Simulation summary

Crystal	Symmetry	System	measured	Theory	Remark	Result
In2ZnGeO6	R-3, rhombohedral	-	-	DFT-PBE	-	calculated band gap 1.15 eV
wurtzite InP	-	ε_[0001] = +1.5%, uniaxial	InP (P63mc): hole mass = 0.25 m_e (nanostructure, in the basal plane, magneto-photoluminescence up to 29 T)	DFT-PBEsol	-	hole mass (harmonic mean over directions) 0.133 m_e; energy relative to the unstrained cell 1.815 meV/atom; uniaxial stress, positive in tension 1.715 GPa
1T-SnSe2	P-3m1, trigonal	-2% equibiaxial strain in (0001)	unstrained SnSe2 (P-3m1): volume = 25.74 Å³/atom (diffraction)	vdW-DF	-	volume 29.7 Å³ per atom
TiSnNbS6	P3m1	-1% uniaxial strain along [11-20]	-	PBE+D3(BJ)	-	volume 19.5 Å³ per atom
ZnSnS2	R-3m, rhombohedral	ε_[0001] = +2%, uniaxial	-	rev-vdW-DF2	-	volume 25.3 Å³ per atom
PtBaSi	P213, cubic	-	-	DFT-PBE	-	density of states within about 0.4 eV of the Fermi level 0.268 states/eV per atom
Mo5W3N8	C2/m, monoclinic	ε_[001] = -1%, uniaxial	-	DFT (r2SCAN)	doubtful: the cell may not be fully relaxed	density of states within about 0.4 eV of the Fermi level 0.438 states/eV per atom; energy relative to the unstrained cell 1.813 meV/atom; uniaxial stress, positive in tension -3.893 GPa
CdCuPb2O4	P4/mmm, tetragonal	6 GPa	-	r²SCAN+SOC	-	calculated band gap 0.00 eV
NbSnSr2O6	P4/mmm, tetragonal	-	-	MACE-MPA-0 (machine-learned potential)	-	bulk modulus 130 GPa
AlGa2Sb3	Imm2, orthorhombic	ε_[100] = +3%, uniaxial	-	MACE-MPA-0 (machine-learned potential)	-	volume 30.2 Å³ per atom
In2GaP2As	P3m1	-	-	DFT (r2SCAN)	-	volume 24.7 Å³ per atom
beta-ZnPd	P4/mmm, tetragonal	-	-	DFT (r2SCAN)	-	density of states within about 0.2 eV of the Fermi level 0.205 states/eV per atom; mean Fermi velocity 11.85 10⁵ m/s
Al2GaScLu4O12	R3, rhombohedral	-	-	SevenNet-0 (machine-learned potential)	-	volume 11.7 Å³ per atom
In2Sc2YN5	R-3m, rhombohedral	-0.5% equibiaxial strain in (11-20)	-	DFT-PBEsol	-	lattice constant c 39.10 Å; density 6.506 g/cm³; mean distance to the nearest neighbour 2.284 Å; shortest distance from N to its first shell of neighbours 2.244 Å; longest distance from N to its first shell of neighbours 2.342 Å; strain normal to the (11-20) plane 0.296 %
rhombohedral NbLiO3	R3c, rhombohedral	Cc input geometry	volume = 10.61 Å³/atom (293 K, diffraction)	SevenNet-0 (machine-learned potential)	-	volume 11.1 Å³ per atom
Ga3InSe3S	P3m1, trigonal	+2.4% equibiaxial strain in (0001)	-	DFT (LDA)	doubtful: the gap is so narrow that the bands may be crossed or inverted	calculated band gap 0.10 eV